First-principles data

1. WMo3Se8 (space group #25), biaxially strained by +1.5% in the (010) plane: r2SCAN+rVV10 atomic volume 21 Å³ per atom
2. SiPBr (space group #46), +2% axial strain in the [001] direction: PET-OMAD-S+D3(BJ) (machine-learned potential) atomic volume 24 Å³ per atom
3. Er2CuAl3 (space group #166), +1.6% axial strain in the [0001] direction: LDA atomic volume 18 Å³ per atom
4. Mo4Se5Te3 (space group #6): PBE+D3(BJ) atomic volume 22 Å³ per atom
5. Ga2BN2Sb (space group #156): LDA atomic volume 13 Å³ per atom
6. HfWO5 (space group #31): r2SCAN atomic volume 14 Å³ per atom
7. Mg14ZnAl (space group Amm2): PET-OMat-S (machine-learned potential) atomic volume 22 Å³ per atom
8. RbOs2Se6 (space group #227): MACE-MPA-0 (machine-learned potential) atomic volume 28 Å³ per atom
9. B2 AlNi: optB88-vdW atomic volume 12 Å³ per atom; vs experiment: volume = 11.96 Å³/atom (diffraction)
10. Cs2Ba3Sr3 (space group #160), +1% axial strain in the [0001] direction: PET-OMat-S (machine-learned potential) atomic volume 68 Å³ per atom
11. La3Ni2B2N3 (space group #139), biaxially strained by +2.4% in the (001) plane: MACE-MPA-0 (machine-learned potential) atomic volume 15 Å³ per atom; vs experiment: unstrained La3Ni2B2N3 (I4/mmm): volume = 14.30 Å³/atom (diffraction)
12. ZrSnS3Te (space group #156), biaxially strained by -0.5% in the (0001) plane: LDA atomic volume 23 Å³ per atom
13. Cs4RhAgC4 (space group #164): PET-OMat-S (machine-learned potential) atomic volume 31 Å³ per atom
14. RhNi2AgAl4 (space group P4/mmm): LDA atomic volume 13 Å³ per atom
15. RhCo3 (space group #65): PBE atomic volume 12 Å³ per atom
16. NbCu2 (space group #181), pressure: 3 GPa: PET-MAD-S 1.6 (machine-learned potential) atomic volume 14 Å³ per atom